Calculated properties

1. GeNi2SbTi2 (space group I-42d): HSE06 theoretical Eg 0.00 eV
2. AgZnCo2F8 (space group Cmmm): HSE06 theoretical Eg 1.21 eV
3. C10H18N2O7 (space group Pc): r2SCAN+rVV10 theoretical Eg 5.32 eV
4. F8RhTl2 (space group C2/m): r²SCAN theoretical Eg 0.00 eV
5. I6NaU (space group C2): HSE06 theoretical Eg 1.75 eV
6. As2NiRb2 (space group Cmcm): HSE06 theoretical Eg 1.56 eV
7. Ca2Ge3Ni4Pt (space group P-4m2): HSE06 theoretical Eg 0.00 eV
8. FeGeO4Zn (space group P4122): HSE06 theoretical Eg 2.04 eV
9. La2Ni4PdSb3 (space group P-4m2): r²SCAN theoretical Eg 0.00 eV
10. Ir2O5 (space group C2/c): HSE06 theoretical Eg 0.00 eV
11. gamma-manganese selenide: r²SCAN theoretical Eg 2.38 eV; vs observed: MnSe (P63mc): band gap 3.5 eV (nanostructure, optical gap)
12. Li6MnS4 (space group P42/nmc): r²SCAN theoretical Eg 2.88 eV
13. O17V9 (space group P-1): HSE06 theoretical Eg 0.88 eV
14. CdZnPdF6 (space group P-31c): HSE06 theoretical Eg 4.16 eV
15. C4H6F4Li2N2O11S4 (space group P-1): HSE06 theoretical Eg 5.30 eV
16. IrZr8 (space group I4/mmm): r²SCAN theoretical Eg 0.00 eV